First-principles data

SnSe2, 2D form, cell parameters taken from ZrSe2 by PBE0@PBE → electron affinity 4.62 eV
hexagonal Sc2In (P63/mmc) by PBE → volume 23.3 Å³/atom
HgTe (P63/mmc) by r²SCAN+rVV10 → formation energy 0.00 eV/atom; vs measured: HgTe (F-43m): formation enthalpy -33.89 kJ/mol
trigonal WTaAl2 (P3m1) by r²SCAN → density of states within about 0.4 eV of the Fermi level 0.640 states/eV per atom
tetragonal MnO (P42/mmc), cell parameters taken from CuO by PBE → mean distance to the nearest neighbour 1.966 Å, mean distance from the Mn site to its 4 nearest neighbours 1.966 Å
trigonal Sn2SSe3 (P3m1), (0001) biaxial strain, ε = -1% by LDA → energy relative to the unstrained cell 1.673 meV/atom, mean in-plane stress, positive in tension -1.160 GPa
monoclinic WTiV2O8 (P2/m) by PBE → shortest distance from W to its first shell of neighbours 1.928 Å, longest distance from W to its first shell of neighbours 2.017 Å
cubic Ba2SbTaO6 (Fm-3m), at 10 GPa by HSEsol → computed band gap 2.18 eV
VPtS2Se2 (P-3m1) by LDA → net magnetic moment 0.21 μB/atom
KYS2 (R-3m), -1.5% biaxial strain in the (0001) plane by PBE → lattice constant a 3.992 Å, lattice constant c 22.29 Å, density 3.112 g/cm³, mean distance to the nearest neighbour 2.863 Å, shortest distance from S to its first shell of neighbours 2.754 Å, longest distance from S to its first shell of neighbours 2.754 Å; vs measured: unstrained KYS2 (α-NaFeO2 type, R-3m): a = 4.022 Å (X-ray diffraction)
tetragonal TeSe3 (P4/mmm), -0.8% axial strain in the [001] direction by PET-OMAD-S (machine-learned potential) → energy relative to the unstrained cell 0.618 meV/atom, uniaxial stress, positive in tension -0.992 GPa
tetragonal PbSnSeTe (P4/mmm), (001) biaxial strain, ε = +3.6% by PBE → energy relative to the unstrained cell 25.38 meV/atom, mean in-plane stress, positive in tension 3.310 GPa
trigonal TaSiC2 (P3m1), -1.2% axial strain in the [0001] direction by SevenNet-l3i5 (machine-learned potential) → volume 12.2 Å³/atom
ZB InP, (001) biaxial strain, ε = -1% by SCAN → hole mass (harmonic mean over directions) 0.134 m_e; vs measured: unstrained InP (F-43m): hole mass 0.64 m_e (weighted average)
rutile MgF2, (001) biaxial strain, ε = -3.6% by GW (G₀W₀@PBE) → computed band gap 11.64 eV; vs measured: unstrained MgF2 (P42/mnm): band gap 12.2 eV
alpha-Ga by PBE+rVV10L → volume 19.8 Å³/atom; vs measured: volume 19.47 Å³/atom (diffraction)
trigonal GaAl5N3P3 (P3m1) by PBEsol → elastic constant C44 51.27 GPa, Poisson's ratio (Hill average) 0.289, Vickers hardness (empirical estimate) 8.704 GPa, longitudinal speed of sound in a polycrystal 7.846 km/s, transverse speed of sound in a polycrystal 4.277 km/s, elastic Debye temperature 577.0 K
cubic Zr4C3N (Pm-3m), cell parameters taken from Ti4C3N by PBEsol → mean distance to the nearest neighbour 2.135 Å, mean distance from the Zr site to its 6 nearest neighbours 2.135 Å
monoclinic TaVO5 (P21/m), -2% axial strain in the [100] direction by HSEsol → computed band gap 2.87 eV
AlN (Fm-3m), -1% biaxial strain in the (111) plane by r²SCAN → energy relative to the unstrained cell 4.084 meV/atom, mean in-plane stress, positive in tension -8.098 GPa
NaLaTi2O6 (Pmm2), at 7.5 GPa by LDA → longest distance from O to its first shell of neighbours 1.988 Å, change in volume -3.340 %
tetragonal YNbO4 (P-4m2) by HSE06 → computed smallest direct gap 3.469 eV; vs measured: YNbO4 (C2/c): optical gap 4.4 eV (luminescence excitation spectrum)
monoclinic Pb2Si3C5 (Cm) by PET-OMat-S (machine-learned potential) → lowest optical phonon at the zone centre (negative if imaginary) 78.53 cm⁻¹
ZrMnAuIn (P4mm) by PBE → density of states within about 0.2 eV of the Fermi level 0.759 states/eV per atom, mean Fermi velocity 3.370 10⁵ m/s, spin polarisation near the Fermi level -47.10 %, largest spin moment on one atom 3.259 μB
trigonal CdZnTe2 (P3m1), (0001) biaxial strain, ε = +3% by PBEsol → strain normal to the (0001) plane -1.884 %
hcp Mg by LDA → density of states within about 0.2 eV of the Fermi level 0.411 states/eV per atom
9R-BaGeO3 (R-3m) by LDA → hole mass (harmonic mean over directions) 1.623 m_e
C15 CaAl2 (Fd-3m) by PBEsol → volume 20.8 Å³/atom; vs measured: volume 21.49 Å³/atom (diffraction)
hexagonal TaWS4 (P-6m2) by SCAN (remark: doubtful: it includes the strain energy of another functional's geometry) → formation energy -0.97 eV/atom
monoclinic Ni5Ge3 (C2/c), +1% axial strain in the [001] direction by PET-OMAD-S (machine-learned potential) → volume 12.0 Å³/atom
monoclinic Ag2InGaO4 (C2/m) by vdW-DF → mean electron effective mass 0.29 m_e
AlCrP2S6, 2D form by LDA → computed band gap 0.00 eV